Calculated properties

| compound | space group | system | theory | remark | result | experiment |
|---|---|---|---|---|---|---|
| ordered K0.5Rb0.5AlO2 | I-4, No. 82 | - | MACE-MPA-0 (machine-learned potential) | - | transverse acoustic velocity vT in polycrystalline form 3.116 km s⁻¹; Debye temperature from elastic wave velocities 414.8 K | - |
| MgLa2Hg3 | P4/mmm | - | r²SCAN+D3(BJ) | - | mean density of states in a window of roughly ±0.2 eV centred on EF 0.707 states/eV per atom | - |
| Sr5CaAg4Zn2 | C2/m | - | PET-OMAD-S (machine-learned potential) | - | bulk elastic modulus 31 GPa | - |
| HfPbSe3Te | P3m1, No. 156 | - | r²SCAN+D3(BJ) | - | elastic constant C33 31.31 GPa; elastic constant C44 6.42 GPa; ν_VRH 0.284 | - |
| Cu3MoTi4 | P4mm, No. 99 | - | r²SCAN | without LO-TO splitting | highest optical phonon frequency at Γ 286 cm^-1 | - |
| ordered Ba0.5Ca0.5ZnGe | P-3m1, No. 164 | - | HSEsol | - | calculated bandgap energy 0.00 eV | - |
| C4HfSnTi2 | P3m1, No. 156 | - | r²SCAN | doubtful | directional harmonic mean hole mass ⟨1/mh*⟩⁻¹ 0.797 m_e | - |
| OTi4 | Pm-3m, No. 221 | with the lattice vectors of Zr4O | LDA | - | mean density of states in a window of roughly ±0.2 eV centred on EF 1.094 states/eV per atom | - |
| barium tritelluride (BaTe3) | Cmcm, No. 63 | - | PET-OMAD-S (machine-learned potential) | doubtful: it relaxed to a cell whose proportions differ from the given one's by over 8% | lowest Γ-point phonon frequency excluding acoustic modes (imaginary reported as negative) 22.83 cm^-1 | - |
| ordered Mg0.5Hg0.25Zn0.25Se | Pmm2, No. 25 | - | GGA-PBEsol | - | bulk elastic modulus 52 GPa | - |
| CsLi2RbSe4Ti | P2, No. 3 | - | PET-OMAD-S+D3(BJ) (machine-learned potential) | without LO-TO splitting | highest optical phonon frequency at Γ 459 cm^-1 | - |
| B2AsN | P-4m2 | +1.5% biaxial strain in the (001) plane | rev-vdW-DF2 | - | lowest Γ-point phonon frequency excluding acoustic modes (imaginary reported as negative) 304.6 cm^-1 | - |
| Nb3Sb | Pm-3n | at 8 GPa | PET-OMAD-S (machine-learned potential) | - | aggregate compressional wave velocity VP 5.845 km s⁻¹; transverse acoustic velocity vT in polycrystalline form 3.161 km s⁻¹; Debye temperature from elastic wave velocities 406.9 K | Nb3Sb (Pm-3n) at ambient pressure: Debye temperature = 345 K (by calorimetry) |
| potassium hexafluorophosphate (KPF6) | Fm-3m, No. 225 | - | vdW-DF3-opt1 | - | volume per atom 18.9 Å^3/atom | KPF6 (Pa-3): volume = 14.32 Å³/atom (diffraction) |
| Mo4Ta3 | R3m, No. 160 | - | MACE-MPA-0 (machine-learned potential) | - | shear modulus (VRH average) 95.52 GPa; E_Hill 258.1 GPa; elastic constant C11 408.9 GPa; elastic constant C12 216.7 GPa; elastic constant C13 242.2 GPa; elastic constant C33 377.9 GPa | - |
| ScZr4Al | Cmmm | - | GGA-PBEsol | - | E_form -0.16 eV/atom | - |
| BRh3Zr | Pm-3m, No. 221 | - | optB88-vdW | without LO-TO splitting | highest optical phonon frequency at Γ 540 cm^-1 | - |
| ordered WS1.25Se0.75 | Pm, No. 6 | - | r²SCAN+rVV10 | without LO-TO splitting | highest optical phonon frequency at Γ 441 cm^-1 | - |
| bismuth oxysulfide (Bi2O2S) | Pnnm, No. 58 | under an applied pressure of 4 GPa | PET-OMAD-S+D3(BJ) (machine-learned potential) | - | volume per atom 16.2 Å^3/atom | - |
| YIn2GaN4 | Pmm2 | - | r²SCAN | doubtful | directional harmonic mean hole mass ⟨1/mh*⟩⁻¹ 1.402 m_e | - |
| Lu2S | P6_3mc, No. 186 | - | r²SCAN+SOC | - | E_form -1.39 eV/atom | - |
| Au2BaGaGe | I-4m2, No. 119 | - | r²SCAN | - | ρλ figure of merit for c-axis transport 33.98 10⁻¹⁶ Ω m² | - |
| Bi2Mg4O | I4/mmm, No. 139 | - | r²SCAN | - | E_form -0.97 eV/atom | - |
| AlTaV | Imma, No. 74 | - | optPBE-vdW | - | volume per atom 15.6 Å^3/atom | - |
| Ag2BaS3SeSi | Cm, No. 8 | - | r²SCAN | - | electron band mass 0.23 m_e | - |
| InB4N5 | I-4m2 | - | HSE | doubtful | directional harmonic mean hole mass ⟨1/mh*⟩⁻¹ 0.918 m_e | - |
| CsLiSe2Zn | I-4m2, No. 119 | - | PET-OMAD-S (machine-learned potential) | - | elastic constant C44 18.02 GPa; ν_VRH 0.220; aggregate compressional wave velocity VP 3.384 km s⁻¹; transverse acoustic velocity vT in polycrystalline form 2.029 km s⁻¹; Debye temperature from elastic wave velocities 229.1 K | - |
| BaHgF4 | P4/mmm | - | GGA-PBEsol | - | E_form -2.63 eV/atom | - |
| ordered Ra2SrSe2.5S0.5 | C2/m, No. 12 | - | PET-MAD-S 1.6+D3(BJ) (machine-learned potential) | - | E_form -2.26 eV/atom | - |
| PbSn2Ta9 | C2/m, No. 12 | - | GGA-PBEsol | - | minimum first-shell coordination distance d_min of Pb 2.894 Å; maximum first-shell Pb–neighbour separation r_max 3.201 Å | - |
| Sn2ZrS4Se2 | P3m1 | - | vdW-DF-cx | - | directional harmonic mean hole mass ⟨1/mh*⟩⁻¹ 0.351 m_e | - |
| GaAlP2 | P3m1 | +1% uniaxial strain along [11-20] | r²SCAN | - | average strain perpendicular to the loading direction -0.227 % | - |